a (11-20)-oriented InGaAsSb surface in R3m (6.6 Å film) was studied in DFT-PBE, where its calculated lowest direct bandgap equals 0.498 eV. Within HSE06@PBE, In2PAs in P3m1 is found to have a calculated lowest direct bandgap of 0.748 eV. Within DFT (LDA), a sheet of Sn3S2Se4 in R3 (1 layer) is found to have a calculated lowest direct bandgap of 1.203 eV. Ga2AlP2As in P3m1 was studied in PBE0@PBE, where its calculated lowest direct bandgap equals 2.904 eV. Within DFT-r2SCAN, a (100)-oriented Cd5S4Se surface in Imm2 (6.2 Å film) is found to have a calculated lowest direct bandgap of 2.127 eV. a (100)-oriented t-zirconia surface (5.4 Å film) was studied in DFT (LDA), where its calculated lowest direct bandgap equals 2.545 eV. Measurements on ZrO2 (tetragonal, P42/nmc) find a smallest direct gap of 5.87 eV (film, nanostructure, 5 nm layers in Al2O3 nanolaminate, Al2O3 absorption subtracted, optical transmission and reflection). The (11-20) surface of wurtzite InSb in P63mc (9.4 Å film) was studied in DFT (LDA), where its calculated lowest direct bandgap equals 0.939 eV. Experiment gives bulk InSb (F-43m) a band gap of 0.17 eV (298 K). Within HSE06@PBE, the (010) surface of CdP2 in Pna21 (11.0 Å film) is found to have a calculated lowest direct bandgap of 1.513 eV. Measurements on bulk CdP2 (P43212) find a band gap of 2.02 eV (single crystal, 293 K). Within DFT (LDA), an ultrathin sheet of bismuth telluride in R-3m (3 layers) is found to have a calculated lowest direct bandgap of 0.394 eV. Experimentally, bulk Bi2Te3 (R-3m) has a smallest direct gap of 0.18 eV. Within PBE0@PBE, a thin (100)-oriented layer of RbC2N3 (about 9 Å thick, with As for the outermost N) is found to have a calculated lowest direct bandgap of 3.900 eV. Within HSE06@PBE, InGaSTe in Pmn21 is found to have a calculated lowest direct bandgap of 1.540 eV. GeSb2Se2Te2 in R3m was studied in optB88-vdW, where its calculated lowest direct bandgap equals 0.218 eV. Within DFT-PBE, a (11-20)-oriented Cd2HgZn2S5 surface in R3m (6.1 Å film) is found to have a calculated lowest direct bandgap of 1.637 eV. The (111) surface of diamond cubic Si in Fd-3m (15.7 Å film, hydrogen-capped) was studied in HSE06@PBE, where its calculated lowest direct bandgap equals 2.397 eV. In the lab, bulk Si (Fd-3m) shows a smallest direct gap of 3.5 eV (approximate value). Within r²SCAN+D3(BJ), In2SeS in R3m is found to have a calculated lowest direct bandgap of 0.909 eV. An ultrathin sheet of 3R-MoSSe in R3m (3 layers) was studied in HSEsol, where its calculated lowest direct bandgap equals 1.186 eV.